Computed values

Experimentally, IrSi (Pnma) has a = 5.546 Å (powder, on the paper's own axes). When MnP-type iridium monosilicide [Pnma, no. 62] is calculated with OFR2, the lattice constant a is 5.510 Å, the lattice constant b is 3.299 Å and the lattice constant c is 6.207 Å.

In experiments on Cs2HgCl4 (Pnma), a = 9.814, b = 7.602, c = 13.42 Å (295 K, diffraction, on the paper's own axes). We ran vdW-DF-cx on orthorhombic cesium tetrachloromercurate (Cs2HgCl4) [Pnma, no. 62] and found that its lattice constant a is 9.882 Å, its lattice constant b is 7.483 Å and its lattice constant c is 13.325 Å.

In experiments on Cs2CdSn3Se8 (P212121), a = 7.934, b = 12.734, c = 18.539 Å (293 K, diffraction, on the paper's own axes). We ran r²SCAN on orthorhombic Cs2CdSn3Se8 [P2_12_12_1, no. 19] and found that its lattice constant a is 8.052 Å, its lattice constant b is 13.149 Å and its lattice constant c is 18.746 Å.

When Li2GeO3 (Cmc21) is measured, a = 9.634, b = 5.481, c = 4.843 Å (diffraction, on the paper's own axes). We ran MS2 on orthorhombic lithium metagermanate (Li2GeO3) [Cmc2_1, no. 36] and found that its lattice constant a is 9.593 Å, its lattice constant b is 5.446 Å and its lattice constant c is 4.847 Å.

In the lab, Cu3VS4 (P-43m) shows a = 5.391 Å (sulvanite, X-ray diffraction). When sulvanite Cu3VS4 [P-43m] is calculated with r2SCAN-L, the lattice constant a is 5.395 Å.

Measurements on Cs2AgVS4 (Fddd) find a = 5.846, b = 13.943, c = 24.241 Å (on the paper's own axes). When orthorhombic Cs2AgVS4 [Fddd, no. 70] is calculated with optB88-vdW, the lattice constant a is 5.840 Å, the lattice constant b is 13.949 Å and the lattice constant c is 23.994 Å.

We ran r2SCAN-L on monoclinic aluminum tribromide (AlBr3) [P2_1/c, no. 14] and found that its lattice constant a is 7.541 Å, its lattice constant b is 7.097 Å, its lattice constant c is 10.331 Å and its cell angle β is 96.96 degrees.

When orthorhombic ZnSO4·7H2O [P2_12_12_1, no. 19] is calculated with revPBE, the lattice constant a is 6.930 Å, the lattice constant b is 12.178 Å and the lattice constant c is 12.682 Å.

In experiments on ZrAu2 (I4/mmm), a = 3.544, c = 8.732 Å (MoSi2 type). When tetragonal ZrAu2 [I4/mmm, no. 139] is calculated with r2SCAN+D4, the lattice constant a is 3.562 Å and the lattice constant c is 8.803 Å.

As measured, Ba3Zr2S7 (P42/mnm) has a = 7.079, c = 25.437 Å (n=2 Ruddlesden-Popper, with octahedral rotation, single crystal, single-crystal X-ray diffraction). When Ruddlesden-Popper Ba3Zr2S7 [P4_2/mnm, no. 136] is calculated with DFT-LDA, the lattice constant a is 6.996 Å and the lattice constant c is 24.790 Å.

In the lab, BiTaO4 (Pnna) shows a = 5.638, b = 11.773, c = 4.961 Å (diffraction, on the paper's own axes). When BiTaO4 [Pnna] is calculated with r2SCAN0, the lattice constant a is 5.618 Å, the lattice constant b is 11.749 Å and the lattice constant c is 4.958 Å.

As measured, Pb5Ge3O11 (P3) has a = 10.19, c = 10.624 Å (ferroelectric, trigonal P3). We ran MS2 on Pb5Ge3O11 [P3] and found that its lattice constant a is 10.258 Å and its lattice constant c is 10.687 Å.

As measured, DyNiSb (F-43m) has a = 6.308 Å (diffraction). When cubic DyNiSb [F-43m, no. 216] is calculated with optB86b-vdW, the lattice constant a is 6.304 Å.

When VPt2 (Immm) is measured, a = 2.724, b = 8.302 Å (X-ray powder diffraction, on the paper's own axes). We ran B3LYP on MoPt2-type VPt2 and found that its lattice constant a is 2.787 Å, its lattice constant b is 3.871 Å and its lattice constant c is 8.595 Å.

When orthorhombic HgCdSBr [Cmmm, no. 65] is calculated with rVV10, the lattice constant a is 9.668 Å, the lattice constant b is 16.814 Å and the lattice constant c is 5.565 Å.

As measured, Sc5Ga3 (P63/mcm) has a = 8.067, c = 6.036 Å (Si3Mn5 type). When Sc5Ga3 [P63/mcm] is calculated with optB88-vdW, the lattice constant a is 8.058 Å and the lattice constant c is 5.920 Å.

When AgBiP2S6 (P-1) is measured, a = 6.383, b = 7.144, c = 9.537 Å (single crystal, 298 K, single-crystal X-ray diffraction, on the paper's own axes). We ran B3LYP on triclinic AgBiP2S6 [P-1, no. 2] (remark: it relaxed far from the starting structure) and found that its lattice constant a is 6.670 Å, its lattice constant b is 11.057 Å, its lattice constant c is 12.486 Å, its cell angle α is 118.61 degrees, its cell angle β is 88.91 degrees and its cell angle γ is 95.33 degrees.

We ran rev-vdW-DF2 on hexagonal tungsten tetraboride (WB4) [P6_3/mmc, no. 194] and found that its lattice constant a is 2.950 Å and its lattice constant c is 10.992 Å.

When MgTe2O5 (Pbcn) is measured, a = 7.239, b = 10.658, c = 5.988 Å (295 K, diffraction, on the paper's own axes). When orthorhombic MgTe2O5 [Pbcn, no. 60] is calculated with r2SCAN+D3, the lattice constant a is 7.253 Å, the lattice constant b is 10.636 Å and the lattice constant c is 5.951 Å.

In the lab, Ti3GeC2 (P63/mmc) shows a = 3.087 Å (powder, X-ray diffraction). We ran vdW-DF3-opt2 on Ti3GeC2 MAX phase and found that its lattice constant a is 3.081 Å and its lattice constant c is 17.750 Å.

In experiments on HoMnO3 (P63cm), a = 6.136, c = 11.42 Å (hexagonal, LuMnO3 type, 298 K, cooled from 1100 °C, X-ray diffraction). When HoMnO3 [P63cm] is calculated with BEEF-vdW, the lattice constant a is 6.169 Å and the lattice constant c is 11.526 Å.

As measured, Ta2Al (P42/mnm) has a = 9.828, c = 5.232 Å (Nb2Al type). When sigma-Ta2Al is calculated with PBE+D3, the lattice constant a is 9.842 Å and the lattice constant c is 5.164 Å.

Experiment gives U3Si (I4/mcm) a = 6.03, c = 8.696 Å (δ, tetragonal). We ran BEEF-vdW on tetragonal triuranium silicide (U3Si) [I4/mcm, no. 140] and found that its lattice constant a is 6.019 Å and its lattice constant c is 8.573 Å.

Experimentally, V4O7 (P-1) has a = 5.504 Å (four-circle X-ray diffraction, on the paper's own axes). When V4O7 [P-1] is calculated with DFT-LDA, the lattice constant a is 5.305 Å, the lattice constant b is 6.570 Å, the lattice constant c is 6.992 Å, the cell angle α is 64.03 degrees, the cell angle β is 69.16 degrees and the cell angle γ is 73.55 degrees.